DFT results

| crystal | space group | system | functional | remark | result | measured |
|---|---|---|---|---|---|---|
| Ag5As | No. 155 | +1.6% biaxial strain in (0001), no Poisson relaxation | PBE+D3 | - | density of states at the Fermi level 0.208 states/eV per atom | - |
| GeSi2 | No. 156 | using the SnSi2 cell parameters | PBEsol | - | K_0 36 GPa | - |
| Zr2CN | R-3m | - | LDA | doubtful: it includes the strain energy of another functional's geometry | energy relative to the P3m1 ordering -13.36 meV per atom | - |
| HfNF | No. 216 | - | PBE | without LO-TO splitting | highest optical phonon frequency at Γ 524 cm^-1 | - |
| argutite (GeO2) | - | - | PBEsol | doubtful | heat of formation -1.76 eV atom⁻¹ | formation enthalpy -580.1 kJ/mol (298.15 K) |
| Al2NP | No. 156 | - | PET-OMAD-S+D3(BJ) (machine-learned potential) | without LO-TO splitting | highest optical phonon frequency at Γ 729 cm^-1 | - |
| CoPd5Tl2B2 | No. 127 | - | PBE | - | highest spin magnetic moment among all atomic sites 1.920 Bohr magnetons | - |
| TiWO5 | No. 31 | - | PBE | - | cell volume per atom 13.5 Å³ per atom | - |
| SrAg4SnO4 | No. 5 | - | PBE | - | D_calc 6.373 g/cm^3; mean nearest-neighbour distance 2.138 Å; lattice parameter a 8.873 Å; lattice constant b 8.878 Å; unit-cell parameter c 6.292 Å; lattice angle β of the conventional cell 132.5 degrees | - |
| CsTiOSe | Pmm2 | - | LDA | - | N(E) within ~0.2 eV of E_F 0.631 states/eV per atom; average electron speed at the Fermi level 1.991 10⁵ m/s; degree of spin polarisation around E_F 48.33 %; highest spin magnetic moment among all atomic sites 0.720 Bohr magnetons | - |
| ordered MgSn0.5Ge0.5N2 | No. 7 | biaxially strained by +0.75% in the (100) plane | PBE | - | reciprocal of the direction-averaged inverse hole effective mass 0.520 m₀; strain energy per atom 1.176 meV per atom; ⟨σ_∥⟩ (tension positive) 2.018 GPa | - |
| NaGaI4 | - | sheet | RPBE | - | VBM depth below vacuum 6.21 eV | - |